DFT results

When monoclinic Pb₃Se₂Te(010) (P2₁/m) (6.6 Å film) is calculated with GGA-PBEsol (remark: doubtful), the computed direct gap Eg,dir is 0.748 eV.
We ran LDA on the (110) surface of CsTlClI (P4mm) (7.0 Å film) and found that its computed direct gap Eg,dir is 3.195 eV.
We ran LAK on a (100) thin film of magnesium zinc oxide Mg₅ZnO₆ (about 13 Å thick) and found that its computed direct gap Eg,dir is 3.972 eV.
We ran HSE03 on Sn2ZnO3 (P21/m) and found that its computed direct gap Eg,dir is 1.405 eV.
We ran r²SCAN on orthorhombic KCNS(010) (9.9 Å film) and found that its computed direct gap Eg,dir is 4.762 eV.
We ran HSE06@PBE on the (0001) surface of alpha-quartz GeO2 (P3221) (5.7 Å film) and found that its computed direct gap Eg,dir is 3.665 eV. In the lab, bulk GeO2 (hexagonal, quartz type, P3121) shows a band gap of 6.6 eV.
We ran optB88-vdW on a nanosheet of trigonal ordered InSe₀.₅S₀.₅ (P3m1) (2 layers) and found that its computed direct gap Eg,dir is 1.021 eV.
When MgO (magnesium oxide) is calculated with HSE03, the computed direct gap Eg,dir is 6.147 eV. When MgO (Fm-3m) is measured, the band gap is 7.7 eV (direct, optical).
We ran LDA on trigonal ordered In₀.₅Ga₀.₅As(112̄0) (P3m1) (6.2 Å film) and found that its computed direct gap Eg,dir is 1.224 eV. In the lab, In0.5Ga0.5As (alloy, F-43m) shows a band gap of 0.72 eV (polycrystal, 300 K, direct, n = 5e16 to 2.5e18 cm-3, photoconductivity).
We ran GGA-PBEsol on the (001) surface of orthorhombic CaMgSi (calcium magnesium silicide) (Pnma) (4.1 Å film) and found that its computed direct gap Eg,dir is 0.482 eV. As measured, bulk CaMgSi (Pnma) has a band gap of 0.26 eV (photoemission).
When tetragonal ordered Ga₀.₂Al₀.₈As (I4̄) is calculated with GGA-PBE, the computed direct gap Eg,dir is 1.619 eV.
We ran GGA-PBE on hexagonal HfSiC₂ (P6₃mc) and found that its computed direct gap Eg,dir is 1.083 eV.
We ran PBE+D3(BJ) on alpha-gallium telluride and found that its computed direct gap Eg,dir is 0.790 eV. Experimentally, it has a band gap of 1.66 eV (298 K).
When the (10-10) surface of AlIn2Ga3As6 (P31m) (6.1 Å film) is calculated with GGA-PBEsol, the computed direct gap Eg,dir is 1.217 eV.
When cubic sodium lithium selenide NaLiSe (F4̄3m) is calculated with SCAN, the computed direct gap Eg,dir is 3.084 eV.
When rock-salt lithium iodide(110) (4.3 Å film) is calculated with HSE06@PBE, the computed direct gap Eg,dir is 4.785 eV. In experiments on bulk LiI (Fm-3m), the optical gap is 5.94 eV (lowest exciton peak).
We ran HSE06@PBE on the (112̄0) surface of trigonal BaZrS₃ (barium zirconium sulfide) (P3m1) (4.5 Å film) and found that its computed direct gap Eg,dir is 3.858 eV. Experimentally, bulk BaZrS3 (perovskite, Pnma) has a band gap of 1.73 eV (direct, UV-Vis and photoluminescence).
When monoclinic barium lanthanum chloride BaLa₂Cl₈ (C2/m) is calculated with GGA-PBEsol, the computed direct gap Eg,dir is 4.063 eV.
We ran GGA-PBE on cubic intermetallic ZrCoBi(110) (F4̄3m) (11.0 Å film) (remark: doubtful: the gap is so narrow that the bands may be crossed or inverted) and found that its computed direct gap Eg,dir is 0.170 eV.
When rhombohedral ordered Mg₀.₂Cd₀.₄Zn₀.₄Te(112̄0) (R3m) (6.7 Å film) is calculated with HSE06, the computed direct gap Eg,dir is 2.579 eV.
When a (100) thin film of SiO₂ (silica) (about 10 Å thick, with S for the outermost O) is calculated with GGA-PBE, the computed direct gap Eg,dir is 1.629 eV.
We ran HSE06@PBE on monoclinic SnSi₂N₄(010) (P2₁/m) (6.1 Å film) and found that its computed direct gap Eg,dir is 1.818 eV.
When a nanosheet of GeSi₃H (with Cl for the outermost H) is calculated with HSE06@PBE, the computed direct gap Eg,dir is 1.202 eV.
We ran r²SCAN on cubic indium nitride(110) (3.5 Å film) and found that its computed direct gap Eg,dir is 1.350 eV. Measurements on bulk InN (zincblende, F-43m) find a band gap of 0.61 eV (direct).